Simulation summary

At the PBE level, PdCo (P-3m1) ((0001) biaxial strain, ε_∥ = -3%, ε_⊥ = 0) (remark: not the ground state) shows an average nearest-neighbour interatomic distance of 2.502 Å, a shortest Pd–X distance (X in the first shell) of 2.606 Å and a maximum first-shell bond length around palladium of 2.831 Å. At the PET-OMat-S (machine-learned potential) level, ordered Sn0.5Ge0.5 (P6_3mc) (+0.8% axial strain in the [11-20] direction) shows an average volume per atom of 30.2 A^3/atom. In the lab, BaPbO3 (Imma) shows a = 6.007, b = 8.476, c = 6.063 Å (diffraction, on the paper's own axes). In the lab, unstrained BaPbO3 (perovskite type) shows a density of 8.352 g/cm³ (X-ray cell volume). At the r2SCAN level, BaPbO3 (Imma) (+1% axial strain in the [100] direction) shows a cell length a of 6.113 Å, a unit-cell edge length b of 8.530 Å, a unit cell dimension c of 6.110 Å, a crystal density of 8.183 g/cm³, an average nearest-neighbour interatomic distance of 2.278 Å and a shortest Pb–X distance (X in the first shell) of 2.171 Å. At the TPSS level, In3TeSeS (Cm) (pressurized to 3 GPa) shows a hole effective mass m_h* harmonically averaged over directions of 0.227 m0. At the r2SCAN level, NaYAsBr (R3m) shows an average volume per atom of 27.4 A^3/atom. Experiment gives CeSb (Fm-3m) a saturation moment per atom of 1 μB (field-aligned paramagnetic phase above the 1/3 plateau, single crystal, SQUID magnetometry). According to PBE, rock-salt CeSb has a net spin moment of 0.39 μB/atom. Measurements on Ag (Fm-3m) find a plasma energy of 9.12 eV (Drude model). According to PBE, face-centered cubic Ag has a DOS near E_F (about ±0.2 eV) of 0.275 states/eV per atom, a ⟨v_F⟩ of 13.92 10⁵ m/s, an isotropically averaged Drude plasma energy of 8.991 eV and a product of resistivity and electron mean free path, averaged over directions of 8.670 10⁻¹⁶ Ω m². According to MACE-MPA-0 (machine-learned potential), Sr2TaSnO6 (P4/mmm) has an isotropic shear modulus μ (Hill approximation) of 69.00 GPa, a Young's modulus (Voigt–Reuss–Hill average) of 165.9 GPa, a single-crystal elastic constant C11 of 235.5 GPa, a single-crystal elastic constant C12 of 40.17 GPa, a single-crystal elastic constant C13 of 28.55 GPa and a single-crystal elastic constant C33 of 180.0 GPa.